First-principles data

formula & symmetry & system & method & remark & result & experiment \\
\hline
PbCdLi2O4 & #10 & - & WC & - & volume 11.7 Å³ per atom & - \\
Nb5Ta4 & #139 & - & PET-OMAD-S (machine-learned potential) & - & shear modulus (Hill average) 21.51 GPa; Young's modulus (Hill average) 61.73 GPa; elastic constant C11 193.5 GPa; elastic constant C12 141.0 GPa; elastic constant C13 141.5 GPa; elastic constant C33 193.8 GPa & - \\
Cu7Ni5 & #156 & at 4.5 GPa & DFT (PBEsol) & - & volume 10.7 Å³ per atom & - \\
VNiRbO4 & #62 & - & PBE+U & - & volume 19.0 Å³ per atom & - \\
Sn4Ge4SeSTe6 & #6 & +2% biaxial strain in the (001) plane & HSE06 hybrid DFT & - & lattice constant a 7.491 Å; lattice constant b 4.327 Å; lattice constant c 14.22 Å; density 6.022 g/cm³; mean distance to the nearest neighbour 2.807 Å; shortest distance from Sn to its first shell of neighbours 2.770 Å & - \\
CsRbCdNiF6 & F-43m & spins alternating (111) planes & DFT-LDA & - & largest spin moment on one atom 1.637 μB & - \\
C26H18N4Ni & #36 & at 1.5 GPa & r2SCAN+rVV10 & - & hole mass (harmonic mean over directions) 2.882 m_e & - \\
VWNb2O8 & #65 & - & r2SCAN meta-GGA & not the ground state & net moment 0.24 μB per atom & - \\
Co2Sn3 & P-3m1 & - & SevenNet-0 (machine-learned potential) & - & shear modulus (Hill average) 22.36 GPa; Young's modulus (Hill average) 62.90 GPa; elastic constant C11 141.2 GPa; elastic constant C12 99.64 GPa; elastic constant C13 96.93 GPa; elastic constant C33 141.4 GPa & - \\
CS2 & #136 & - & r2SCAN+D3(BJ) & - & volume 26.9 Å³ per atom & - \\
GaIn3Ni4Ba2 & #115 & - & DFT (PBEsol) & - & energy of formation -0.19 eV per atom & - \\
In3LiP2Te2 & #115 & - & SevenNet-l3i5 (machine-learned potential) & - & elastic constant C44 18.71 GPa; Poisson's ratio (Hill average) 0.260; longitudinal speed of sound in a polycrystal 3.486 km/s; transverse speed of sound in a polycrystal 1.986 km/s; elastic Debye temperature 211.5 K & - \\
LaCa3S4 & #65 & - & LAK & - & density of states within about 0.2 eV of the Fermi level 0.259 states/eV per atom & - \\
Hf3S5Se & #146 & - & sX-LDA & - & calculated band gap 1.26 eV & Hf3S5Se (alloy, P-3m1): band gap = 1.73 eV (300 K, optical absorption edge) \\
InMgPd8Pt2Ge2 & #139 & +3.6% biaxial strain in the (001) plane & r2SCAN meta-GGA & - & lattice constant a 5.861 Å; lattice constant c 13.37 Å; density 11.04 g/cm³; mean distance to the nearest neighbour 2.605 Å; shortest distance from In to its first shell of neighbours 2.822 Å; longest distance from In to its first shell of neighbours 2.930 Å & - \\
TaZrK2O6 & #225 & +0.75% biaxial strain in the (001) plane & DFT-LDA & - & volume 13.4 Å³ per atom & - \\
CI2Se4 & #33 & - & PET-OMat-S+D3(BJ) (machine-learned potential) & doubtful: it relaxed to a cell whose proportions differ from the given one's by over 8% & volume 29.3 Å³ per atom & - \\
LiO2I & #138 & - & SevenNet-l3i5+D3(BJ) (machine-learned potential) & - & volume 14.3 Å³ per atom & - \\
Sn3MgS4 & #166 & - & r2SCAN meta-GGA & - & elastic constant C33 99.48 GPa; elastic constant C44 44.95 GPa; Poisson's ratio (Hill average) 0.282; longitudinal speed of sound in a polycrystal 4.802 km/s; transverse speed of sound in a polycrystal 2.647 km/s; elastic Debye temperature 309.1 K & - \\
CdZn3Si4As6Sb2 & #1 & - & r2SCAN meta-GGA & - & hole mass (harmonic mean over directions) 0.162 m_e & - \\
Ti2ZrTaW4Si4 & Amm2 & - & PET-MAD-S 1.6 (machine-learned potential) & - & volume 15.1 Å³ per atom & - \\
WTiSe4 & #10 & - & HSE06 hybrid DFT & - & calculated band gap 0.00 eV & - \\
Ba2IrRhNb2F2 & P-4m2 & - & vdW-DF3-opt2 & - & density of states within about 0.2 eV of the Fermi level 0.941 states/eV per atom & - \\
RhCaO6Br & #149 & -2.4% biaxial strain in the (0001) plane & CHGNet 0.3.0 (machine-learned potential) & - & volume 13.0 Å³ per atom & - \\